First-principles data

Task: estimate the rMS-RPBEl result for Nb3RuMo4 intermetallic [P4/mmm, tetragonal].
Answer: N(E) within ~0.2 eV of E_F 0.934 states/eV per atom

Task: estimate the TM result for TaNbCo6Al4 intermetallic [I4/mmm, tetragonal].
Answer: N(E) within ~0.4 eV of E_F 0.545 states/eV per atom and enthalpy of mixing ΔH_mix from the P4/mmm end members NbCo3Al2 and TaCo3Al2 -0.017 meV/atom

Task: estimate the DFT-PBEsol result for Y2Ag2Se3S [Cm, monoclinic] (remark: without LO-TO splitting).
Answer: maximum zone-center phonon frequency (no LO-TO splitting) 272 1/cm

Task: estimate the r2SCAN+rVV10 result for body-centered cubic wolfram (+1% [111] uniaxial strain, lateral dimensions fixed).
Answer: computed band-gap energy 0.00 eV
In the lab, unstrained W (Im-3m) shows a band gap of 0 eV (a metal, no gap).

Q: What does DFT-PBEsol give for Bi3Tl3Se2STe3 [Cm, monoclinic]?
A: The mean distance d_avg of the 6 nearest atoms from the Bi site is 3.025 angstrom.

Task: estimate the DFT-r2SCAN result for Ta2Mo3 intermetallic [I4/mmm, tetragonal].
Answer: room-temperature resistivity 5.7 μΩ cm
When Mo0.6Ta0.4 (alloy, Im-3m) is measured, the resistivity is 21.2 μΩ cm (273 K, dc four-probe).

Q: What does DFT-HSE06 give for WMoIrCo intermetallic [Pmmm, orthorhombic] (using the WMoIrPt cell parameters)?
A: The wavenumber of the lowest-lying optical phonon at the Brillouin zone centre (negative if imaginary) is 94.11 1/cm.

Q: What does DFT-PBEsol give for Rb5AgO2Te [P4/mmm, tetragonal]?
A: The volume per atom is 33.2 Å3/atom.

Task: estimate the DFT-PBEsol result for Ca2Al3 intermetallic [Immm, orthorhombic].
Answer: E_form -0.23 eV/atom

Task: estimate the PET-OMAD-S (machine-learned potential) result for the magnesium cadmium zinc oxide MgCdZn2O4 [Amm2, orthorhombic] (remark: without LO-TO splitting).
Answer: maximum zone-center phonon frequency (no LO-TO splitting) 570 1/cm

Task: estimate the PET-OMAD-S (machine-learned potential) result for Ti3AlN [Pm-3m].
Answer: volume per atom 13.6 Å3/atom

Task: estimate the HSEsol result for Cs2RbTlPd2S4 [Cm].
Answer: computed band-gap energy 2.22 eV

Task: estimate the r2SCAN+rVV10 result for CuSbSe [Pmn2_1, orthorhombic].
Answer: N(E) within ~0.2 eV of E_F 0.331 states/eV per atom

Task: estimate the DFT-r2SCAN result for Ba2PtZn [Amm2] (on the lattice of Sr2PtZn).
Answer: total EPC strength λ 0.600 and electron MFP at 300 K 3.234 nm

Q: What does PET-OMat-S (machine-learned potential) give for Pt8AgAu intermetallic [P2/m, monoclinic]?
A: The G_VRH is 45.04 GPa, the E_Hill is 126.2 GPa, the ω_max(Γ) of the simulation cell is 193.7 1/cm, the enthalpy of mixing ΔH_mix from the R-3m end members Pt4Ag and Pt4Au is -5.144 meV/atom, the Hill-averaged Poisson ratio is 0.401 and the longitudinal sound velocity v_l (polycrystalline) is 3.752 km/s.

Task: estimate the DD-PBE0 result for the lutetium tungsten nitride LuWN3 [Pm, monoclinic].
Answer: computed minimum vertical band gap 1.438 eV